{"formula": "Zr₆Ga₂C", "sg": "P2₁/c", "xc": "DFT (PBEsol)", "mass per unit volume [g/cm3]": 6.73, "decomposition energy ΔE_d (compound minus competing phases) [meV atom⁻¹]": 99, "total density of states (TDOS) at E_F [per eV per atom]": 1.01}
{"formula": "ordered Cd₀.₅Zn₀.₅Se", "sg": "P4̄m2", "case": "light: sun, lifetime: 1, gap: HSE06, bands: semilocal", "xc": "HSE06, with r2SCAN's spin-orbit correction", "theoretical cell absorber E_g [eV]": 1.77, "observed": "Cd0.5Zn0.5Se (alloy, F-43m): band gap 2.1 eV (experimental value quoted from Adachi's 2009 compilation)"}
{"formula": "Dy2Pd4Ga3", "sg": "Cmce", "xc": "DFT (r2SCAN)", "ΔH_f [eV per atom]": -0.90}
{"formula": "SrMgCu₁₀(011) surface", "sg": "Pmmm", "xc": "DFT (r2SCAN)", "E_surf [J m⁻²]": 1.26}
{"formula": "MgRh₆SiAs₃(303̄1) surface", "sg": "P6̄m2", "xc": "DFT (r2SCAN)", "E_surf [J m⁻²]": 1.54}
{"formula": "Bi₂OF₄", "sg": "C2/c", "xc": "DFT (r2SCAN)", "bulk elastic modulus [GPa]": 54}
{"formula": "cubic ZrMo₂O₈", "sg": "P2₁3", "xc": "DFT (r2SCAN)", "ΔH_f [eV per atom]": -2.53}
{"formula": "KCu₉Si₄(001) surface", "sg": "I4/mcm", "xc": "RPBE", "DFT (RPBE) adsorption energy for H* [eV]": -0.10, "E_ads of OH (RPBE) [eV]": -0.02, "ΔE_H* − ΔE_OH* from RPBE [eV]": -0.08}
{"formula": "hexagonal perovskite Ba₃MgSb₂O₉(101̄1) surface", "xc": "r2SCAN+rVV10", "remark": "may be polar", "E_surf [J m⁻²]": 1.37}
{"formula": "double perovskite Ca₂FeSbO₆", "case": "neutral oxygen vacancy defect (VO), oxygen-rich environment", "xc": "r2SCAN+U", "ΔE_f [eV]": 4.32}
{"formula": "Mn₂Pd₃(105) surface", "sg": "I4/mmm", "xc": "RPBE", "WF [eV]": 4.47}
{"formula": "IrPt", "sg": "R-3m", "case": "neutral Pt vacancy", "xc": "r2SCAN with the RPA's correction", "platinum vacancy energy E_vac with the random-phase approximation (RPA) correction [eV]": 0.99}
{"formula": "La₄SbTe₇", "sg": "P4̄m2", "xc": "DFT (r2SCAN)", "ΔH_f [eV per atom]": -1.59}
{"formula": "Cu₃Te₂(001) surface", "sg": "P4mm", "xc": "DFT (r2SCAN)", "E_surf [J m⁻²]": 0.19}
{"formula": "CaCuIn₅", "sg": "P4/mmm", "xc": "DFT (r2SCAN)", "shear modulus G [GPa]": 15, "Young's modulus E [GPa]": 41}
{"formula": "Na₂PO₃(001) surface", "sg": "C2/m", "xc": "DFT (r2SCAN)", "E_surf [J m⁻²]": 0.41}